Computed values

1. Li2FeVO4 in Cm: r2SCAN average volume per atom 8.7 A^3/atom
2. TiMnP in Pnma: r2SCAN average volume per atom 12.9 A^3/atom
3. Y2Mn3Co14 in R-3m: r2SCAN average volume per atom 13.1 A^3/atom
4. PtAl2 in I4/mcm: r2SCAN average volume per atom 16.0 A^3/atom [measured: PtAl2 (Fm-3m): volume = 17.20 Å³/atom (diffraction)]
5. NiHf6As2 in P-62m, no. 189: r2SCAN average volume per atom 18.7 A^3/atom
6. ZnLi2B2O5 in P21, no. 4: r2SCAN average volume per atom 8.0 A^3/atom
7. Bi2CaS4 in R-3m, no. 166: HSE06+D3 average volume per atom 24.2 A^3/atom
8. Os4EuB4 in P42/n, no. 86: PBE average volume per atom 12.9 A^3/atom